First-principles data

## GaGeSb [No. 164]
WC results
D(E) averaged from about 0.2 eV below to about 0.2 eV above EF: 0.079 states/eV per atom

## ClCs4I4Tl [No. 79]
PET-OMat-S (machine-learned potential) results
elastic Debye temperature θD: 87.82 K

## sodium lithium zirconium selenide (NaLi3ZrSe4) [No. 215]
r2SCAN0 results
computed direct gap Eg,dir: 4.976 eV

## HgPb3STe3 [R3m]
r2SCAN+rVV10 results
V/N: 39.6 Å^3/atom

## barium lead titanium oxide (BaPbTi2O6) [No. 99]
r2SCAN+rVV10 results
formation energy per atom: -3.04 eV/atom

## ordered In0.25Al0.75P [No. 156], +6.75% shear, axes [0001] and [1-100]
HISS results
computed direct gap Eg,dir: 2.816 eV

## Ti4In2CO [P-3m1]
r²SCAN results
V/N: 14.7 Å^3/atom

## Mg3Si2 [P4/mbm]
PBEsol results
remark: without LO-TO splitting
top zone-centre optical mode: 418 cm-1

## alpha-Ti [P63/mmc]
PBEsol results
remark: doubtful
bulk resistivity at room temperature: 56.8 μΩ cm
expt.: resistivity 42 μΩ cm (293 K, handbook value)

## rutile O2Ru
r2SCAN+D3(BJ) results
product of resistivity and electron mean free path along the c direction: 14.71 10⁻¹⁶ Ω m²

## Rb2ZrCl2I4 [C2/m]
r2SCAN+D3(BJ)-ATM+SOC results
remark: doubtful
electron effective mass m*: 1.67 m_e

## ordered AlAs0.2Sb0.8 [No. 160]
r2SCAN+D3(BJ) results
V/N: 27.7 Å^3/atom